First-principles data

Within r2SCAN meta-GGA, CdZn4SeTe4 [R3m] is found to have an average volume per atom of 29 Å³ per atom.
Within PET-OMAD-S+D3(BJ) (machine-learned potential), rhombohedral TiAs2S6 [R3] is found to have an average volume per atom of 21 Å³ per atom.
Within r2SCAN meta-GGA, Ta5W [P-3m1] is found to have an average volume per atom of 18 Å³ per atom.
Ta3In [P4/mmm] (+2.4% biaxial strain in the (100) plane) was studied in HSE06 hybrid DFT, where its average volume per atom equals 19 Å³ per atom.
Within rMS-RPBEl, ZrAg2In [F-43m] is found to have an average volume per atom of 19 Å³ per atom.
Within TPSSh, monoclinic Sr2AgAuO4 [C2/m] is found to have an average volume per atom of 16 Å³ per atom.
cubic ZrNbAl4 [F-43m] was studied in MS0, where its average volume per atom equals 17 Å³ per atom.
Within r2SCAN meta-GGA, rhombohedral Sc4Au3In [R-3m] is found to have an average volume per atom of 20 Å³ per atom.
monoclinic LaAlS2 [Pm] was studied in GGA-PBEsol, where its average volume per atom equals 21 Å³ per atom.
rhombohedral SrBi2HfO6 [R3] (under 9 GPa) was studied in r²SCAN+D3(BJ), where its average volume per atom equals 14 Å³ per atom.
orthorhombic V5Pd [Cmmm] (under 4.5 GPa) was studied in rev-vdW-DF2, where its average volume per atom equals 13 Å³ per atom.
Zr4CoNi [I422] was studied in EAM (force field), where its average volume per atom equals 18 Å³ per atom.
Within WC, TaNi2Si2 [I4/mmm] is found to have an average volume per atom of 13 Å³ per atom.
monoclinic Ag4Zr2Se3S3 [Cm] was studied in vdW-DF2, where its average volume per atom equals 27 Å³ per atom.
Within PET-OMat-S (machine-learned potential), tetragonal In3Al2Sb5 [I-4m2] is found to have an average volume per atom of 34 Å³ per atom.
orthorhombic RuRhAu2 [F222] was studied in GGA-PBEsol, where its average volume per atom equals 15 Å³ per atom.
Within SCAN, tetragonal SrTaIr [P4/nmm] is found to have an average volume per atom of 25 Å³ per atom.
orthorhombic W2SiC [Imm2] was studied in GGA-PBEsol, where its average volume per atom equals 13 Å³ per atom.
trigonal Sc5FeSe6 [P-31m] was studied in HSE06 hybrid DFT (remark: not the ground state), where its average volume per atom equals 20 Å³ per atom.
Within SCAN, tetragonal Y2Hf2GeSi [P4mm] is found to have an average volume per atom of 22 Å³ per atom.
Within GGA-PBEsol, tetragonal Ba2Ag [I4/mmm] is found to have an average volume per atom of 40 Å³ per atom.
chalcopyrite copper indium ditelluride was studied in PET-OMat-S (machine-learned potential), where its average volume per atom equals 31 Å³ per atom. In experiments on it, the volume is 29.33 Å³/atom (diffraction).
Within SOGGA11, trigonal Cu2ZrBi2 [P-3m1] (remark: doubtful: it relaxed to a cell whose proportions differ from the given one's by over 8%) is found to have an average volume per atom of 23 Å³ per atom.
Within PET-OMat-S (machine-learned potential), orthorhombic HfScPdAu3 [Imm2] is found to have an average volume per atom of 18 Å³ per atom.